When AuGe₄P₂ (space group C2/m) is calculated with HSE, the formation energy is 0.11 eV per atom.
We ran PBEsol+D3(BJ) on MgSnBr6 (space group P312) and found that its lowest optical phonon at the zone centre (negative if imaginary) is 48.93 cm⁻¹.
We ran LAK on As₂SSe₂ (space group R3̄m) (+2.4% [112̄0] uniaxial strain, lateral dimensions fixed) and found that its hole mass (harmonic mean over directions) is 0.401 m_e.
We ran PET-MAD-S 1.6 (machine-learned potential) on Ca3LaRh4Sn8 (space group Cm) (at 2 GPa) and found that its volume is 21.9 Å³ per atom.
When CdPb₃SSe₃ (space group Imm2) (Imm2 ordered phase, 50% dissimilar pairs) is calculated with LDA (remark: doubtful: the gap is so narrow that the bands may be inverted), the hole mass (harmonic mean over directions) is 0.128 m_e.
We ran HSE on Ti4MnCu (space group P4/mmm) and found that its calculated band gap is 0.00 eV.
As measured, unstrained TiSe2 (P-3m1) has a volume of 21.80 Å³/atom (diffraction). We ran vdW-DF on 1T-titanium(IV) selenide (-0.75% axial strain in the [11̄00] direction) and found that its volume is 24.4 Å³ per atom.
When Cu2CoSnS4 (space group Fmm2) (-3% uniaxial strain along [010]) is calculated with HSE, the calculated band gap is 1.13 eV.
We ran SCAN on lead diselenide (space group Fm3̄m) (remark: doubtful: it includes the strain energy of another functional's geometry) and found that its formation energy is 0.18 eV per atom.
When Mg₂Co₃Ga (space group R3̄m) is calculated with HSE (remark: doubtful), the volume is 15.1 Å³ per atom.
When Zr5S4 (space group I4/m) is calculated with r²SCAN, the density of states within about 0.2 eV of the Fermi level is 0.694 states/eV per atom.
As measured, CdSnP2 (chalcopyrite, I-42d) has a band gap of 1.17 eV. When cadmium tin diphosphide (space group P4̄m2) is calculated with r2SCAN0, the calculated smallest direct gap is 1.516 eV and the median energy of the optical transitions is 5.389 eV.
When LaPtAl (space group C2/m) is calculated with r2SCAN+rVV10 (remark: doubtful: it includes the strain energy of another functional's geometry), the formation energy is -1.01 eV per atom.
When LiNbFeSn (space group F-43m) (+1% biaxial strain in the (001) plane, other dimensions held) is calculated with HSE, the calculated band gap is 1.20 eV.
We ran LAK on NbMoSeTe₃ (space group P6̄m2) (-2.25% [11̄00] uniaxial strain, lateral dimensions fixed) and found that its density of states within about 0.4 eV of the Fermi level is 0.549 states/eV per atom.
When HgMoF6 (space group Fm-3m) is calculated with r2SCAN+rVV10, the median energy of the optical transitions is 6.133 eV.
When NbWCo₃ (space group Cc) is calculated with PET-OMat-S (machine-learned potential), the shear modulus (Hill average) is 69.17 GPa, the Young's modulus (Hill average) is 188.5 GPa, the Poisson's ratio (Hill average) is 0.363, the longitudinal speed of sound in a polycrystal is 5.285 km/s, the transverse speed of sound in a polycrystal is 2.452 km/s and the elastic Debye temperature is 348.9 K.
When CoAlSn (space group Pnma) is calculated with PET-OMat-S (machine-learned potential), the formation energy is -0.23 eV per atom.
When C₆Cl₄S₆Os₂ (space group C2/m) (external pressure of 2 GPa) is calculated with DSH, the calculated smallest direct gap is 3.812 eV.
When Ir₃PtNi₂ (space group P3m1) is calculated with HSE, the density of states within about 0.2 eV of the Fermi level is 0.509 states/eV per atom, the spin polarisation near the Fermi level is 6.69 % and the largest spin moment on one atom is 1.324 μB.
Measurements on unstrained Pu2O2S (P-3m1) find a volume of 18.13 Å³/atom (diffraction). When plutonium(III) oxysulfide (space group P3̄m1) (+0.8% axial strain in the [0001] direction) is calculated with MACE-MPA-0 (machine-learned potential), the volume is 17.4 Å³ per atom.
When Sc₅SiTe₄ (space group I4/m) is calculated with WC, the density of states within about 0.2 eV of the Fermi level is 0.618 states/eV per atom.
When InGa₄AlN₆ (space group P3) is calculated with HSE06+BSE, the reflectance at 589 nm is 18.36 % and the refractive index at 589 nm is 2.500.
When BaSrPt₂Pb₆ (space group Amm2) is calculated with HSEsol, the volume is 28.5 Å³ per atom.